DFT results

1. AlH3 (R-3c), at 4.5 GPa: HSE06@PBE computed band gap 3.90 eV; vs experiment: AlH3 (R-3c) at ambient pressure: optical gap 3.72 eV (powder, UV-vis diffuse reflectance absorption edge)
2. Ba3ZrSn2O9 (Cmmm, no. 65), at the lattice parameters of Ba3ZrTi2O9: DFT-PBEsol computed band gap 3.06 eV
3. InGa2AlSb4 (Cm): mBJ computed band gap 0.59 eV
4. ScSi2TaO8 (I-4m2, no. 119), uniaxial strain ε = -1% along [001]: DFT-HSE06 computed band gap 5.23 eV
5. PtPd (Pm-3m, no. 221), at the lattice parameters of CoPd: DFT-r2SCAN computed band gap 0.00 eV
6. Cs3LaBr6 (Fm-3m): DFT-HSE06 computed band gap 5.10 eV
7. YAg3C (Pm-3m, no. 221): DFT-PBEsol computed band gap 0.00 eV
8. Cs6ZnSnS6 (Cm, no. 8), (100) biaxial strain, ε = +1.2%: PBEsol+D3(BJ) computed band gap 1.98 eV
9. lithium indium telluride (P3m1, no. 156): PBEsol+D3(BJ) computed band gap 0.00 eV; vs experiment: LiInTe2 (tetragonal, I-42d): band gap 1.5 eV (direct)
10. FeSi-type RuGe, (001) biaxial strain, ε = +0.75%: AM05 (remark: doubtful: the gap is so narrow that the bands may be crossed or inverted) computed band gap 0.08 eV; vs experiment: unstrained RuGe (B20 cubic, P213): band gap 0.15 eV (ceramic, electrical resistivity)
11. LaIrSi3 (I4mm, no. 107), -3% equibiaxial strain in (001), other strain components zero: DFT-r2SCAN computed band gap 0.00 eV; vs experiment: unstrained LaIrSi3 (I4mm): band gap 0 eV (a metal, no gap)
12. wurtzite silicon carbide: DFT-r2SCAN computed band gap 2.66 eV; vs experiment: band gap 3.3 eV (2H, indirect)